First-principles data

According to WC, Fe replacing Zn in wolframite-type ZnWO4 (site fraction 1/4) has a total spin magnetic moment of the cell of 4 Bohr magnetons and a highest spin moment of any atom of 3.615 Bohr magnetons.
At the rSCAN level, Li replacing Na in KNaTa2O6 (Fm-3m, No. 225) (site fraction 1/4) (remark: doubtful: it includes the strain energy of another functional's geometry) shows an energy of substitution of 0.13 eV.
According to PET-OMAD-S (machine-learned potential), a neutral Pt vacancy defect (next to 3 S and 3 Se) in TaPt2SSe5 (P3m1, No. 156) (36 atoms per supercell, pure elements as reference) (remark: doubtful: it includes the strain energy of another functional's geometry) has a defect formation energy of 3.71 eV.
According to r2SCAN+rVV10, a (110)-oriented surface of Co2Pd3Ni4 (C2/m, No. 12) (film 10.2 angstroms in thickness) has a near-Fermi-level density of states (DOS, window half-width ≈ 0.2 eV) of 0.960 states/eV per atom, a spin polarization around the Fermi energy of -74.27 % and a highest spin moment of any atom of 2.233 Bohr magnetons.
At the HISS level, the (110) surface of Pb3SnSe4 (P4/mmm) (15.1 Å film) shows a calculated min. direct gap of 0.829 eV.
At the DFT-r2SCAN level, Ti2RuNi2Al5 (P4/mmm, No. 123) shows a heat of formation of -0.60 eV/atom.
At the DFT-r2SCAN level, Fe4Si5Ge3 (C2, No. 5) shows a calculated band gap of 0.45 eV.
At the DFT-r2SCAN level, Ag3Pd5 (Imm2) shows an atomic volume of 15.7 A^3/atom.
At the DFT-HSE06 level, EuZn2SiGe (Cmcm, No. 63) (remark: doubtful: it includes the strain energy of another functional's geometry) shows an E_mix (ref. EuZn2Si2 and EuZn2Ge2, both I4/mmm) of 0.464 meV atom⁻¹.
At the DFT-HSE06 level, AlGa5N5P (P1, No. 1) shows a median energy of optical excitations of 8.107 eV and an E_mix (ref. Al6N5P and Ga6N5P, both R3) of 3.422 meV atom⁻¹.
According to DFT-HSE06, a neutral F vacancy defect (site 3 of 3) in ScInCrF6 (C2, No. 5) (cell size N_atoms = 27) has a calculated largest eigenvalue gap in the neighborhood of the Fermi level of 2.185 eV, a calculated gap between the highest occupied and lowest unoccupied levels of 2.185 eV, a total spin magnetic moment of the cell of 13 Bohr magnetons and a highest spin moment of any atom of 3.529 Bohr magnetons.
According to DFT-PBEsol, a (100)-oriented surface of ThCr2Si2-type HoFe2Si2 (I4/mmm, No. 139) (film 3.9 angstroms in thickness) (remark: doubtful) has a distance between the top and bottom atomic planes of the slab of 2.616 angstrom.
At the DFT-r2SCAN level, RuAl2 (Fddd, No. 70) shows an a of 4.707 angstrom, a unit-cell edge length b of 7.979 angstrom, a c-axis length of 8.783 angstrom, a calculated density of 6.244 g/cm^3, a mean NN distance of 2.570 angstrom and a shortest nearest-neighbor distance of 2.570 angstrom. Experiment gives it a = 8.011, b = 4.716, c = 8.788 Å (orthorhombic TiSi2 type, ceramic, powder XRD, on the paper's own axes) and a density of 6.206 g/cm³ (X-ray).
At the r2SCAN+D3(BJ) level, ZrW2MoSe8 (Pmm2, No. 25) shows a 589 nm reflectivity of 35.96 %, a refractive index at a wavelength of 589 nm of 3.873, an extinction coefficient k at 589 nm of 0.666, a refractive index at a wavelength of 193 nm of 1.822 and an extinction coefficient k at 193 nm of 2.235.
At the DFT-HSE06 level, KNaMnH6 (F-43m, No. 216) shows a net magnetic moment μ of 0.33 μB/atom.
According to MACE-MPA-0 (machine-learned potential), cubic Laves phase EuIr2 has an atomic volume of 18.7 A^3/atom.
At the DFT-HSE06 level, the (100) surface of beta-TaNO (P21/c) (14.7 Å film) shows a calculated min. direct gap of 2.736 eV. Measurements on bulk TaNO (P21/c) find a smallest direct gap of 2.67 eV (powder, optical).
At the DFT-r2SCAN level, a (100)-oriented surface of BaZnO2 (Pnma, No. 62) (film 14.9 angstroms in thickness) shows an E_vac − E_CBM of 1.39 eV.
According to r2SCAN+rVV10, Se replacing I in a sheet of SrHI (site fraction 1/8) has an energy of substitution of 2.12 eV.
According to DFT-HSE06, TbAl2Si2 (P-3m1, No. 164) (remark: doubtful: the run may have ended in a false, metastable or unconverged electronic or spin state) has a net magnetic moment μ of 1.16 μB/atom.
According to r2SCAN+SOC, a (010)-oriented surface of Zr2RhAu6 (C2/m, No. 12) (film 5.8 angstroms in thickness) has a work function Φ of 4.61 eV.
According to DFT-r2SCAN, a (110)-oriented surface of HfFeRhAl (F-43m, No. 216) (film 8.6 angstroms in thickness) has a near-Fermi-level density of states (DOS, window half-width ≈ 0.2 eV) of 0.450 states/eV per atom, a spin polarization around the Fermi energy of -15.32 % and a highest spin moment of any atom of 2.270 Bohr magnetons.
At the DFT-r2SCAN level, Zn2SeTe (I-42d, No. 122) shows an electron effective mass of 0.12 m_e.
According to BEEF-vdW, a (100)-oriented surface of Y4ZnGa3 (Imm2, No. 44) (film 6.0 angstroms in thickness) has a work function Φ of 3.35 eV.